Computed values

PET-OMat-S (machine-learned potential) gives HfCo2Ag (P4/mmm, tetragonal) a volume of 14 Å^3/atom. AM05+SOC gives Mg2ScAu (F-43m) a volume of 19 Å^3/atom. vdW-DF2 gives SrZn2O3 (Immm, orthorhombic) (-3% (001) biaxial strain) a volume of 13 Å^3/atom. r2SCAN meta-GGA predicts that Ti4Ni4In2BiSb (I-4, tetragonal) has a volume of 17 Å^3/atom. PET-OMAD-S (machine-learned potential) gives BaSrPb (F-43m) a volume of 46 Å^3/atom. DFT (PBEsol) gives In6SbAs5 (Cm, monoclinic) a volume of 30 Å^3/atom. r2SCAN meta-GGA predicts that Ir3PtCu4 (P4/mmm, tetragonal) has a volume of 13 Å^3/atom. rVV10 gives MgCaZn3O5 (Imm2, orthorhombic) a volume of 13 Å^3/atom. DFT-LDA predicts that AlBiO4 (Cmmm) has a volume of 11 Å^3/atom. optPBE-vdW predicts that Hf3Se (Cmcm, orthorhombic) has a volume of 20 Å^3/atom. DFT (PBEsol) predicts that LaCo2B2 (I4/mmm) (-1% biaxial strain in the (001) plane) has a volume of 13 Å^3/atom. EAM (force field) gives MgPt5 (Cmmm, orthorhombic) a volume of 15 Å^3/atom. PET-OMAD-S (machine-learned potential) gives ordered Ga0.75Al0.25P0.75Sb0.25 (R3m, rhombohedral) a volume of 22 Å^3/atom. OFR2 predicts that ZrC (P6/mmm, hexagonal) has a volume of 14 Å^3/atom. Experiment gives ZrC (Fm-3m) a volume of 12.98 Å³/atom (298 K, diffraction). MACE-MPA-0 (machine-learned potential) predicts that Na3ReO4 (I-42m, tetragonal) has a volume of 15 Å^3/atom. HSE06 hybrid DFT gives ordered Cd0.5Mg0.5S0.25Se0.75 (Amm2, orthorhombic) a volume of 27 Å^3/atom. HSE06 hybrid DFT gives In5NAs3Sb (R3m, rhombohedral) (at 2 GPa) a volume of 26 Å^3/atom. r2SCAN meta-GGA predicts that RhAuNi2Ge2 (P4mm, tetragonal) has a volume of 14 Å^3/atom. HSE06 hybrid DFT gives FePt2Hg (P4/mmm, tetragonal) a volume of 16 Å^3/atom. DFT (PBEsol) gives Sr2BiBr (R-3m, rhombohedral) a volume of 36 Å^3/atom. PET-OMat-S (machine-learned potential) gives La2AgCu3 (Pmm2, orthorhombic) a volume of 22 Å^3/atom. PET-OMat-S (machine-learned potential) predicts that Ca3Sn (Pm-3m, cubic) has a volume of 32 Å^3/atom. HSE06 hybrid DFT gives NaMgAsO4 (I-4, tetragonal) (at 20 GPa) a volume of 11 Å^3/atom. vdW-DF3-opt2 gives wurtzite CdO (P63mc) (+1.5% biaxial strain in the (10-10) plane) a volume of 17 Å^3/atom. When unstrained CdO (Fm-3m) is measured, the volume is 12.94 Å³/atom (diffraction).